When PbWS$_2$Se$_2$ (No. 10) is calculated with rev-vdW-DF2, the calculated bandgap energy is 0.00 eV.
We ran LDA on ScIn$_2$N$_3$ (No. 156) and found that its calculated bandgap energy is 0.79 eV.
We ran PBE on PdGe (No. 51) and found that its calculated bandgap energy is 0.00 eV.
When Y$_2$In (No. 194) is calculated with vdW-DF-cx, the calculated bandgap energy is 0.00 eV.
We ran rev-vdW-DF2 on W3MoS2Se6 (P3m1) (+2.4% uniaxial strain along [11-20], other dimensions held) and found that its calculated bandgap energy is 0.57 eV.
When K$_2$Zn$_6$O$_7$ (No. 136) (+0.75% isotropic strain within the (100) plane) is calculated with LDA, the calculated bandgap energy is 0.75 eV.
When Zr6NiZn (Pm-3) is calculated with LDA (VWN), the calculated bandgap energy is 0.00 eV.
We ran WC on paramelaconite (Cu$_4$O$_3$) (-1.5% isotropic strain within the (001) plane) and found that its calculated bandgap energy is 0.00 eV. Measurements on Cu4O3 (I41/amd) find a band gap of 1.5 eV (film, optical absorption).
When KNa$_3$In$_2$Al$_2$ (No. 115) (ε_[110] = +1%, uniaxial) is calculated with PBE, the calculated bandgap energy is 0.00 eV.
We ran AM05 on MgZn$_3$S$_4$ (No. 156) (ε_[0001] = -2.4%, uniaxial) and found that its calculated bandgap energy is 2.36 eV. In experiments on Zn0.75Mg0.25S (alloy, P63mc), the band gap is 3.95 eV (film, 300 K, optical transmission).
When CdScInO$_4$ (No. 160) (+3% axial strain along [0001] at fixed cross-section) is calculated with r2SCAN, the calculated bandgap energy is 1.49 eV.
We ran HSE06 on Sn$_3$HfTi$_2$O$_9$ (No. 99) and found that its calculated bandgap energy is 2.02 eV.
We ran r²SCAN+rVV10 on tiemannite (HgSe) and found that its calculated bandgap energy is 0.00 eV. Experiment gives HgSe (F-43m) a band gap of 0.0 eV (zero-gap material).
We ran r2SCAN on SnWO$_5$ (No. 107) and found that its calculated bandgap energy is 2.51 eV.
When SnSi$_5$ (No. 156) is calculated with LDA (remark: doubtful: the gap is so narrow that the bands may be crossed or inverted), the calculated bandgap energy is 0.08 eV.
We ran TASK on Cd2WMoO8 (P2) and found that its calculated bandgap energy is 3.15 eV.
When RbKCl$_2$ (No. 123) (ε_[001] = -2.4%, uniaxial) is calculated with GW (G0W0@PBE), the calculated bandgap energy is 7.35 eV.
We ran PBE on Cs$_2$AgTaS$_4$ (No. 70) (ε_[001] = +2%, uniaxial) and found that its calculated bandgap energy is 2.59 eV.
When cubic CsPbBr3 (Pm-3m) (at 2 GPa) is calculated with HSEsol, the calculated bandgap energy is 1.88 eV.
We ran HSEsol on a two-dimensional structure of Bi$_5$SbTe$_9$ (in-plane strain: -1%, biaxial) and found that its calculated bandgap energy is 1.33 eV.
We ran PBEsol on SnSiGe2 (Fmm2) and found that its calculated bandgap energy is 0.00 eV.
When Mo2GaC MAX phase (P63/mmc) (-0.8% uniaxial strain along [1-100]) is calculated with PBEsol, the calculated bandgap energy is 0.00 eV. In experiments on unstrained Mo2GaC (MAX phase, P63/mmc), the band gap is 0 eV (a metal, no gap).
We ran LDA on AlB$_5$N$_5$P (No. 156) and found that its calculated bandgap energy is 0.00 eV.
When Ba$_2$Ag$_2$CS (No. 187) is calculated with LAK, the calculated bandgap energy is 0.00 eV.